First-principles data

crystal & symmetry & system & theory & remark & result & measured \\
\hline
monoclinic YCd$_{4}$O(BO$_{3}$)$_{3}$ & Cm & - & revPBE+D3 & - & formation energy -1.98 eV per atom & - \\
V2GeC & P63/mmc & - & LAK & - & lattice parameter along the a axis 3.023 Å; unit cell dimension c 12.140 Å & a = 3, c = 12.25 Å (MAX phase) \\
NaBa2Cu3S5 & C2/m & - & PBE & - & lattice parameter along the a axis 16.612 Å; unit cell dimension b 5.567 Å; unit cell dimension c 10.418 Å; β 98.45 deg & - \\
Rh2S3 & Pbcn & - & r2SCAN+D3 & - & calculated E$_{gap}$ 0.48 eV & band gap 0.8 eV (orthorhombic, thermal gap) \\
rutile-type nickelous fluoride & - & - & r2SCAN+D4 & - & longitudinal acoustic velocity (v$_{L}$) 6.11 km s⁻¹; transverse sound velocity 2.87 km s⁻¹; θ$_{D}$ 419 K & longitudinal speed of sound 6.147 km/s (rutile, 300 K, isotropic Hill average from single-crystal elastic constants, ultrasonic pulse), transverse speed of sound 3.088 km/s (rutile, 300 K, isotropic Hill average from single-crystal elastic constants, ultrasonic pulse), Debye temperature 459 K (single crystal, from elastic constants) \\
L12 TaRh3 & Pm-3m & - & PBE & - & formation energy -0.61 eV per atom & - \\
chalcopyrite silver gallium ditelluride & - & - & HSE06, corrected for spin-orbit coupling & - & calculated direct gap E$_{g}$^dir 0.96 eV & band gap 1.32 eV (chalcopyrite, 300 K) \\
orthorhombic PdS2 & Pbca & - & vdW-DF2 & - & lattice parameter along the a axis 5.681 Å; unit cell dimension b 5.766 Å; unit cell dimension c 8.144 Å & a = 5.46, b = 5.541, c = 7.531 Å (powder, on the paper's own axes) \\
weissbergite (TlSbS2) & P-1 & - & r2SCAN+rVV10 & with the DFT code's ε∞ & ε(0) 43.8 & static permittivity 11.891 (300 K) \\
monoclinic Sm$_{2}$Mn$_{3}$Sb$_{4}$S$_{12}$ & C2/m & - & r2SCAN0 & 4f levels left out & calculated direct gap E$_{g}$^dir 2.95 eV & optical gap 1.5 eV \\
rutile magnesium difluoride & P4$_{2}$/mnm & r2SCAN-optimized structure & r2SCAN with independent particles and r2SCAN's gap & - & high-frequency dielectric constant 1.95 & electronic permittivity 1.9 (rutile) \\
EuVO4 & I41/amd & - & PBE+D3 & - & net magnetic moment μ 1.00 μB/atom & - \\